First-principles data

## I4MgRbTl (P21/m)
r2SCAN+rVV10 results
mean Bader charge (Rb): 0.84 e
mean Bader charge (Tl): 0.63 e
mean Bader charge (Mg): 1.65 e
mean Bader charge (I): -0.78 e

## AgFeMo2O8 (C2/c)
r2SCAN+U shifted to the HSE06 gap results
refractive index at 589 nm (at 29° from a): 2.12
refractive index at 589 nm (along b): 2.16
refractive index at 589 nm (at 29° from c): 2.20

## MnSb2O6 (P321)
HSE06 results
calculated band gap: 1.95 eV
expt.: MnSb2O6 (P321): band gap 1.78 eV (nanostructure, photoacoustic spectroscopy)

## Ba4Ga6O12S (I-43m)
r²SCAN results
formation energy: -2.41 eV per atom

## hexagonal BiRb3
r2SCAN+rVV10 results
mean Bader charge (Rb): 0.66 e
mean Bader charge (Bi): -1.99 e

## ClMgS2Sb (C2/m), Mössbauer signal from 121Sb nuclei
r2SCAN+rVV10 results
isomer shift against InSb (Sb): -6.40 mm/s
quadrupole coupling (Sb): 9.64 mm/s
field gradient Vzz (Sb): -22.0 ×10²¹ V/m²
field gradient's asymmetry (Sb): 0.09

## C2GaSbTi4 (P-6m2)
r²SCAN results
colour CIELAB (L*): 76
colour CIELAB (a*): 1
colour CIELAB (b*): 11
colour CIELAB (C*): 11

## Si2YZn4 (Cmmm)
r²SCAN results
remark: elastically unstable
density: 5.88 g/cm³

## B3FO10Pb6 (Pbcm)
r²SCAN results
volume: 16.5 Å³ per atom

## S2Sc2Se (Immm)
r²SCAN results
field gradient Vzz (S): 1.05 ×10²¹ V/m²
field gradient's asymmetry (S): 0.00
quadrupole coupling size (S): 1.76 MHz
highest NQR line (S): 0.880 MHz

## BaPt(SO4)2 (C2/m)
r²SCAN results
mean Bader charge (Ba): 1.74 e
mean Bader charge (Pt): 1.04 e
mean Bader charge (S): 4.04 e
mean Bader charge (O): -1.36 e

## Cu2Nd2O5 (Pbam)
r2SCAN+U results
mean Bader basin volume (Nd): 15.6 Å³
mean Bader basin volume (Cu): 9.3 Å³
mean Bader basin volume (O): 11.7 Å³

## CoCrFeSi (F-43m)
r²SCAN results
absorption of a small sphere in water (400 to 700 nm): 6.0 μm²/μm³
absorption of a small sphere in water (700 to 1350 nm): 4.2 μm²/μm³

## Ni12P7U2 (P-6)
r²SCAN results
calculated band gap with spin-orbit coupling: 0.00 eV

## Ir2Rh6Zn (C2/m)
r²SCAN results
mean Bader basin volume (Rh): 13.8 Å³
mean Bader basin volume (Ir): 15.8 Å³
mean Bader basin volume (Zn): 10.0 Å³

## Hf2N3Y (P-3m1)
r²SCAN results
states at the Fermi level: 0.25 per eV per atom

## Mg2Ir2Sn (Immm)
r²SCAN results
interband ε2 (0.5 eV): 36
interband ε2 (0.75 eV): 24
interband ε2 (1 eV): 16
interband ε2 (1.25 eV): 14
interband ε2 (1.5 eV): 15
interband ε2 (2 eV): 15

## C12H16CaN12O16Rb2 (C2/m)
r2SCAN+rVV10 results
elastic constant (C44): 2.2 GPa
elastic constant (C55): 24.3 GPa
elastic constant (C66): 5.4 GPa
elastic constant (C15): 18.9 GPa
elastic constant (C25): 10.8 GPa
elastic constant (C35): 10.2 GPa

## RhSm3 (Pnma)
r²SCAN results
shear modulus: 11.9 GPa
Young's modulus: 33.0 GPa
Poisson ratio: 0.39
density: 8.07 g/cm³
hydrostatic bulk modulus: 49.7 GPa
universal anisotropy index: 11

## CaO2V (R-3m)
r2SCAN+U results
bulk over shear modulus: 1.51
longitudinal sound speed: 7.95 km/s
transverse sound speed: 4.71 km/s
mean sound speed: 5.22 km/s
Debye temperature: 686 K
minimum lattice thermal conductivity: 1.9 W/(m K)

## InTe3 (Cmcm)
r2SCAN+rVV10 results
width of hyperbolic range: 0.74 eV
mean interband ε2 from 800 to 2500 nm: 27

## Cr2Se6Tl3U (C2/m)
r2SCAN+rVV10 results
mean Bader basin volume (Tl): 29.2 Å³
mean Bader basin volume (Cr): 11.5 Å³
mean Bader basin volume (U): 20.7 Å³
mean Bader basin volume (Se): 28.6 Å³

## Ga4HfTi3 (Pmma)
r²SCAN results
states at the Fermi level per eV per atom of its element (Hf 5d): 0.69
states at the Fermi level per eV per atom of its element (Ti 3d): 0.97
states at the Fermi level per eV per atom of its element (Ga 4s): 0.025
states at the Fermi level per eV per atom of its element (Ga 4p): 0.16

## Br6KPaTl (P-31c)
r2SCAN+rVV10 results
sizes of spin moments (with spin-orbit coupling, Pa): 0.90 μB
net spin moment (with spin-orbit coupling): 0.93 μB per formula unit